{"compound": "InTaO4", "space_group": "Pnc2", "method": "DD-PBE0", "calculated electronic band gap [eV]": 5.5}
{"compound": "Au6Pd", "space_group": "P4/mmm", "method": "r2SCAN meta-GGA", "density ρ [g/cm3]": 16.56, "mean nearest-neighbor separation [Å]": 2.805, "unit-cell parameter a [Å]": 4.004, "length of lattice vector c [Å]": 8.057, "average Pd-site bond length (12 nearest neighbors) [Å]": 2.868}
{"compound": "trigonal ZrMn2O6", "space_group": "P-31m, No. 162", "system": "at 10 GPa", "method": "HSE06 hybrid DFT", "remark": "not the ground state", "lowest optical-branch frequency at the BZ center (negative for an imaginary mode) [cm-1]": 214.1}
{"compound": "ZnAg", "space_group": "R-3m", "lab value": "ZnAg (phase not stated): band gap = 0 eV (metallic, no gap)", "method": "HISS", "calculated electronic band gap [eV]": 0.0}
{"compound": "triclinic BeCdGeS3O", "space_group": "P1, No. 1", "system": "+2% biaxial strain in the (010) plane", "method": "DD-RSH-CAM", "calculated electronic band gap [eV]": 3.5}
{"compound": "rhombohedral Pt3C", "space_group": "R-3c, No. 167", "method": "MS-B86bl", "density of electronic states g(E) within roughly 0.4 eV on either side of the Fermi level [states/eV per atom]": 0.471}
{"compound": "tetragonal CsRbK2Se2", "space_group": "P4mm, No. 99", "method": "DFT (PBEsol)", "CBM effective mass [m_e]": 0.27}
{"compound": "triclinic CH2P4", "space_group": "P1, No. 1", "method": "rVV10", "heat of formation [eV per atom]": 0.2}
{"compound": "Sr4SbPBr2", "space_group": "I-4m2", "system": "at 4 GPa", "method": "DFT-LDA", "remark": "doubtful", "mean electronic dielectric constant ε_∞": 7.708, "mean long-wavelength refractive index": 2.776}
{"compound": "rhombohedral potassium hexafluoroarsenate(V) (KAsF6)", "space_group": "R-3, No. 148", "system": "-1.5% uniaxial strain along [0001]", "method": "HSE06 hybrid DFT", "calculated electronic band gap [eV]": 8.2}
{"compound": "davemaoite (monocalcium silicate)", "space_group": "Pm-3m, No. 221", "system": "+4.5% biaxial strain in the (110) plane", "lab value": "unstrained CaSiO3 (P-1): volume = 13.23 Å³/atom (diffraction)", "method": "DFT (PBEsol)", "volume per atom [A^3/atom]": 10}
{"compound": "trigonal AlBP2", "space_group": "P3m1, No. 156", "method": "PET-OMat-S (machine-learned potential)", "remark": "without LO-TO splitting", "highest optical phonon frequency at Γ [cm-1]": 717}
{"compound": "rhombohedral CsRbSn2O3", "space_group": "R-3m, No. 166", "system": "-0.8% biaxial strain in the (10-10) plane", "method": "HSE06 hybrid DFT", "volume per atom [A^3/atom]": 25}
{"compound": "trigonal InB2P3", "space_group": "P3m1, No. 156", "method": "SevenNet-0 (machine-learned potential)", "lowest optical-branch frequency at the BZ center (negative for an imaginary mode) [cm-1]": 31.32}
{"compound": "rhombohedral Sn2Pb3Se2Te3", "space_group": "R3m, No. 160", "method": "r2SCAN meta-GGA", "density ρ [g/cm3]": 7.342, "mean nearest-neighbor separation [Å]": 3.119, "unit-cell parameter a [Å]": 4.473, "length of lattice vector c [Å]": 54.81, "average first-shell bond length around the Pb site [Å]": 3.158}
{"compound": "tetragonal Ba2HfS2Te2", "space_group": "I4/mmm, No. 139", "method": "SevenNet-l3i5 (machine-learned potential)", "single-crystal elastic constant C44 [GPa]": 9.79, "ν_VRH": 0.311, "speed of sound (longitudinal, polycrystalline) [km/s]": 3.337, "polycrystalline transverse sound velocity [km/s]": 1.749, "Debye temperature from elastic constants [K]": 184.5}
{"compound": "Sn4SSeTe2", "space_group": "R-3m", "method": "DFT-LDA", "volume per atom [A^3/atom]": 27}
{"compound": "anti-ThCr2Si2-type Gd2BiO2", "system": "-1% biaxial strain in the (001) plane", "method": "r2SCAN meta-GGA", "density of electronic states g(E) within roughly 0.2 eV on either side of the Fermi level [states/eV per atom]": 0.124, "spin polarization near the Fermi level [%]": -3.30, "maximum local spin moment [Bohr magnetons]": 6.910, "E(ε) − E(0) [meV/atom]": 2.377, "average in-plane stress (tensile positive) [GPa]": -1.862}
{"compound": "Be2ZnSe3", "space_group": "Cc", "system": "+1.2% biaxial strain in the (001) plane", "method": "r2SCAN meta-GGA", "volume per atom [A^3/atom]": 19}
{"compound": "Nb4CuAl", "space_group": "I422", "method": "r2SCAN meta-GGA", "density of electronic states g(E) within roughly 0.4 eV on either side of the Fermi level [states/eV per atom]": 0.850, "highest phonon frequency at q = 0 for the cell used in the calculation [cm-1]": 404.1}
{"compound": "monoclinic HgZnCdSe3", "space_group": "Cc, No. 9", "system": "-2% uniaxial strain along [010]", "method": "TPSSh", "calculated E_g^dir [eV]": 0.939}
{"compound": "trigonal Mo2CrS2Se4", "space_group": "P3m1, No. 156", "system": "-3% biaxial strain in the (0001) plane", "method": "r2SCAN+rVV10", "remark": "not the ground state; doubtful; without LO-TO splitting", "highest optical phonon frequency at Γ [cm-1]": 497}
{"compound": "tetragonal V2Pd5Pt", "space_group": "I4/mmm, No. 139", "method": "HSE06 hybrid DFT", "remark": "not the ground state", "heat of formation [eV per atom]": -0.5}
{"compound": "trigonal K3F2Cl", "space_group": "P-3m1, No. 164", "method": "WC", "CBM effective mass [m_e]": 0.52}
{"compound": "8H-carborundum", "system": "-0.5% biaxial strain in the (0001) plane", "method": "r2SCAN meta-GGA", "strain along the (0001) plane normal [%]": 0.087}
{"compound": "orthorhombic PdO2F", "space_group": "C222_1, No. 20", "system": "on the lattice of NiO2F", "method": "rVV10+U", "calculated electronic band gap [eV]": 0.0}
{"compound": "tetragonal Na2InGaSe4", "space_group": "I-42m, No. 121", "method": "r2SCAN+D3(BJ)-ATM+SOC", "volume per atom [A^3/atom]": 28}
{"compound": "α-anhydrous cadmium sulfate", "system": "at 2 GPa", "lab value": "CdSO4 (Pmn21) at ambient pressure: volume = 12.12 Å³/atom (diffraction)", "method": "DFT-LDA", "volume per atom [A^3/atom]": 11}
{"compound": "trigonal Ta2Si3C5", "space_group": "P3m1, No. 156", "system": "-2.25% uniaxial strain along [0001], other dimensions held", "method": "DFT (PBEsol)", "lowest optical-branch frequency at the BZ center (negative for an imaginary mode) [cm-1]": 58.67}
{"compound": "Co5Al4Sn", "space_group": "P4/mmm", "method": "DFT (PBEsol)", "incompressibility [GPa]": 186}
{"compound": "cubic HfNbF6", "space_group": "Fm-3m, No. 225", "method": "DFT-LDA", "remark": "doubtful: a missing or small moment may come from starting with too little spin, or none", "volume per atom [A^3/atom]": 17}
{"compound": "tetragonal CoNi5", "space_group": "P4/mmm, No. 123", "system": "-1.6% uniaxial strain along [110]", "method": "r2SCAN+rVV10", "net magnetic moment μ [μ_B/atom]": 0.9}